compound, symmetry, system, functional, remark, result, experimental value
Br1 Ce1 Te1, "Pnma, No. 62", -, HSE, -, theoretical band gap 2.85 eV, -
Bi8 Rh5(110) slab, "C2/m, No. 12", -, r2SCAN+rVV10, -, work function 4.30 eV, -
I2 Mo3 Te6 Zr1, "Cmcm, No. 63", -, r2SCAN+rVV10, -, formation energy -0.42 eV/atom, -
Hf2 N4 Y1 Zr1, "R-3m, No. 166", -, GGA-PBEsol, -, bulk modulus 249 GPa, -
Cs3ZnCl5, I4/mcm, (100) surface, r²SCAN, -, surface energy 0.15 J/m2, -
Al1 N1 O2 Sr2, "Pnma, No. 62", -, HSE, -, volume 15.2 Å³/atom, -
Ga1 Ge1 N3 Zn1, "Cc, No. 9", O_N, "the study of a defect (r2SCAN+rVV10, against HSE06's band edges)", -, "defect's formation energy in mid-gap, under the growth that favours it -0.08 eV", -
HfAsN, Cmcm, -, r²SCAN, -, bulk modulus 112 GPa, -
Hf4 K1 N9 Nb2, "C2, No. 5", -, revTPSS, -, theoretical band gap 2.36 eV, -
tetragonal aluminum sulfide(112) slab, -, -, r2SCAN+rVV10, -, surface energy 0.57 J/m2, -
Ga2 Ni1(112) slab, "Immm, No. 71", treated as non-magnetic, r²SCAN, -, surface energy 1.17 J/m2, -
In2 Mg1, "I41/amd, No. 141", treated as non-magnetic, r2SCAN+rVV10, -, density 6.00 g/cm³; cohesive energy 2.46 eV/atom; states at Fermi level 0.362 per eV per atom, -
Nb3 Ni4 P4 S4, "R3m, No. 160", -, r²SCAN, the magnetic order is undecided, largest atomic moment 0.46 μB; magnetisation 0.04 T; size of the spin polarisation at Fermi level 22 %; lead of parallel spins over the best other order 0.0 meV per magnetic atom, -
NbP (niobium phosphide), "P63/mmc, No. 194", (10-12) surface, r²SCAN, -, work function 4.50 eV, -
Mn7Co, Im-3m, -, r²SCAN, -, largest atomic moment 3.71 μB; magnetisation 0.59 T; size of the spin polarisation at Fermi level 18 %; lead of parallel spins over the best other order -198 meV per magnetic atom, -
Cd3 Cl1 H1 S3, "C2/c, No. 15", -, r²SCAN, -, net magnetic moment 0.00 μB/atom, -
antiperovskite Co3InN, -, -, r²SCAN, -, net magnetic moment 0.66 μB/atom, -
Bi1 Sn2 Sr1(111) slab, "Cmcm, No. 63", -, r2SCAN+rVV10, -, surface energy 0.55 J/m2, -
PtTe2, P-3m1, (0001) surface, r2SCAN+rVV10, -, work function 4.49 eV, "PtTe2 (1T, P-3m1): work function = 4.65 eV (single crystal, (001) face, ultraviolet photoelectron spectroscopy)"
B17 Si3 Ti10, "Cmcm, No. 63", -, r²SCAN, -, bulk modulus 232 GPa, -
Cd1 Ga1 Li1 S3, "Pnnm, No. 58", -, r2SCAN+rVV10, -, net magnetic moment 0.00 μB/atom, -
Li2VS2, P-3m1, -, r2SCAN+rVV10, -, volume 15.2 Å³/atom, -
Pd3 Se1, "Cmcm, No. 63", -, GGA-PBEsol, -, formation energy -0.18 eV/atom, -
calcium ferrite-type magnesium aluminate, "Pnma, No. 62", -, HSEsol, without LO-TO splitting, highest zone-center phonon frequency 877 cm-1, "MgAl2O4 (cubic spinel, Fd-3m): highest zone-centre phonon = 768 cm⁻¹ (single crystal, confocal Raman)"